crystal	space group	system	experiment	theory	result
Rb2Ca2O3	P2_1/c, No. 14	start: r²SCAN	-	G₀W₀@r2SCAN	min. Eg^dir (G0W0, r2SCAN start) 4.70 eV; Eg,dir − Eg (G0W0 on r2SCAN) 0.05 eV
Pd4SiAs	Pnma, No. 62	-	-	DFT (r2SCAN)	lowest antisite pair formation energy 0.48 eV
Tb5Se6	C2/m, No. 12	-	-	r2SCAN+rVV10	formation energy from the elements -2.16 eV/atom
Sc3SiN2(10-10) slab	P6_3/mmc, No. 194	-	-	DFT (r2SCAN)	surface energy σ 1.38 J/m²
PrPdHg5	P4/mmm	(100) surface	-	DFT (r2SCAN)	surface energy σ 0.64 J/m²
Pb2Cu(BO3)2	P2_1/c, No. 14	neutral missing O atom, O-rich chemical potentials	-	DFT (r2SCAN)	formation enthalpy 3.46 eV
SrI2	Pbca, No. 61	-	-	DFT (r2SCAN)	G 9 GPa; tensile modulus 24 GPa
CsCl-type ScZn	-	-	formation enthalpy = -83 kJ/mol (298 K, high-temperature direct synthesis calorimetry)	DFT (r2SCAN)	formation energy from the elements -0.41 eV/atom